CsOsF6 (R-3), -3% uniaxial strain along [1-100] by PET-OMat-S (machine-learned potential) (remark: without LO-TO splitting) → highest phonon wavenumber at q = 0 (without LO–TO splitting) 630 cm^-1
In4Sb3Bi (P-43m), +4.5% biaxial (001) strain at constant perpendicular cell length by LDA+SOC (remark: without LO-TO splitting) → highest phonon wavenumber at q = 0 (without LO–TO splitting) 151 cm^-1
MgBi2O6 (C2/m) by r²SCAN → V/N 13.7 Å³/atom
LaBiO2Se (I4mm) by LDA → calculated E_g 1.29 eV
CaF2 (Fm-3m), +2.25% [110]/[001] shear strain by vdW-DF3-opt1 → lowest Γ-point phonon frequency excluding acoustic modes (imaginary reported as negative) 251.2 cm^-1
chalcopyrite BeSiN2 (I-42d) by PET-OMat-S (machine-learned potential) → isotropic average of the lattice thermal conductivity tensor at 300 K 157.6 W/(m·K), phonon thermal conductivity κ_ph in the plane normal to c at 300 K 150.9 W/(m·K), c-axis phonon thermal conductivity κ_ph at T = 300 K 171.0 W/(m·K), isotopically pure lattice thermal conductivity κ_pure at 300 K, averaged over x, y and z 164.5 W/(m·K)
full-Heusler MnCo2Al by HSE06 → magnetic moment per atom 1.82 μ_B/atom [lab value: saturation moment per atom 1.002 μB (polycrystal, 4.2 K, magnetisation at 70 kOe)]
CaInAlCl4F2 (C2) by optPBE-vdW → enthalpy of mixing ΔH_mix from the P312 end members CaInAlF6 and CaInAlCl6 -15.30 meV atom⁻¹
Mg2LaZn2 (I4/mmm), -2% (110) biaxial strain by HISS+SOC → density of electronic states g(E) within roughly 0.2 eV on either side of the Fermi level 0.617 states/eV per atom, strain-induced change in total energy 6.928 meV atom⁻¹, avg. in-plane stress (+ = tension) -2.418 GPa
La2CuSi3 (P-6m2) by LDA → density of electronic states g(E) within roughly 0.2 eV on either side of the Fermi level 0.580 states/eV per atom
LiAgAl2S4 (I-42m) by PET-OMat-S (machine-learned potential) → E_f -1.01 eV/atom
AgAl3Bi2Te2 (P-4m2) by PET-MAD-S 1.6 (machine-learned potential) → lowest Γ-point phonon frequency excluding acoustic modes (imaginary reported as negative) 34.67 cm^-1, isotropic average of the lattice thermal conductivity tensor at 300 K 4.561 W/(m·K), phonon thermal conductivity κ_ph in the plane normal to c at 300 K 5.521 W/(m·K), c-axis phonon thermal conductivity κ_ph at T = 300 K 2.639 W/(m·K), isotopically pure lattice thermal conductivity κ_pure at 300 K, averaged over x, y and z 4.591 W/(m·K)
AgCuAl2Te4 (I-42m) by HSE06 → V/N 29.1 Å³/atom
L12 Pt3In by PET-OMat-S (machine-learned potential) → V/N 16.6 Å³/atom [lab value: volume 15.86 Å³/atom (diffraction)]
Mg2NBr (R3m) by evGW0@PBEsol → calculated E_g 3.10 eV
MoCu3 (Fm-3m) by PBEsol → density of electronic states g(E) within roughly 0.2 eV on either side of the Fermi level 0.760 states/eV per atom, average electron speed at the Fermi level 2.602 10⁵ m/s